Calculated properties

Mg$_{2}$Sc$_{3}$TiC$_{2}$Sn$_{2}$ (Fmmm, orthorhombic) | r²SCAN | volume per atom 17.4 Å³ per atom
MgZn$_{2}$S$_{2}$Te (Imm2, orthorhombic), under uniaxial strain of -2.4% in the [100] direction | GGA-PBEsol | strain energy 3.230 meV atom⁻¹ | stress along the uniaxial loading direction (positive for tension) -1.832 GPa
Ti$_{2}$AlN (P6$_{3}$/mmc, hexagonal) | HSE | N(E) within ~0.2 eV of E$_{F}$ 0.359 states/eV per atom
Li6H5F (C2/m) | GGA-PBEsol | one-third of the trace of the high-frequency dielectric tensor 3.715 | directionally averaged long-wavelength refractive index 1.927
ZrTiSe$_{3}$Te (P3m1, trigonal) | AM05+SOC | N(E) within ~0.2 eV of E$_{F}$ 0.278 states/eV per atom
BeZnTe$_{2}$ (P-4m2, tetragonal) | r2SCAN+D3(BJ)-ATM | low-frequency dielectric constant 9.3
Mg$_{3}$PtPd$_{2}$ (P4/mmm, tetragonal) | MACE-MPA-0 (machine-learned potential) (remark: doubtful: it relaxed to a cell whose proportions differ from the given one's by over 8%; without LO-TO splitting) | maximum zone-center phonon frequency (no LO-TO splitting) 283 cm^-1
Cd$_{2}$Hg$_{3}$S$_{3}$Se$_{2}$ (Imm2, orthorhombic), (001) in-plane biaxial strain of +2.4% | Stillinger-Weber (force field) (remark: without LO-TO splitting) | maximum zone-center phonon frequency (no LO-TO splitting) 351 cm^-1
Ba$_{4}$SeTe$_{3}$ (Cmmm, orthorhombic) | SevenNet-l3i5 (machine-learned potential) (remark: without LO-TO splitting) | maximum zone-center phonon frequency (no LO-TO splitting) 107 cm^-1
Sr$_{2}$Ir$_{2}$GaGe (P4mm, tetragonal) | optB88-vdW (remark: without LO-TO splitting) | maximum zone-center phonon frequency (no LO-TO splitting) 214 cm^-1
ScNbMn$_{2}$ (P4/mmm, tetragonal) | GGA-PBEsol | formation enthalpy -0.03 eV per atom
SrBaNI (P-3m1, trigonal) | GGA-PBEsol (remark: without LO-TO splitting) | maximum zone-center phonon frequency (no LO-TO splitting) 402 cm^-1
GeP (P-3m1, trigonal) | HSE | computed electronic band gap 0.27 eV [measured: GeP (C2/m): band gap 0.9 eV]
LaRh$_{2}$Si$_{2}$N (I4/mmm, tetragonal) | r²SCAN | N(E) within ~0.2 eV of E$_{F}$ 0.335 states/eV per atom | unscreened plasma energy averaged over polarisation directions 4.170 eV | Drude ħω_p (ab-plane component) 4.032 eV | c-axis Drude plasma frequency 4.435 eV | directionally averaged resistivity–mean free path product 16.65 10⁻¹⁶ Ω m² | ab-plane ρ × λ 16.60 10⁻¹⁶ Ω m²
In2GaAl2N5 (I-4m2) | LDA | formation enthalpy -0.89 eV per atom
Sr$_{2}$Ca$_{2}$Zn$_{2}$BiAs$_{3}$ (Cm, monoclinic) | BEEF-vdW | ΔH$_{mix}$ relative to SrCaZnAs$_{2}$ (Cmc21) and SrCaZnBi$_{2}$ (Cmc21) 14.53 meV atom⁻¹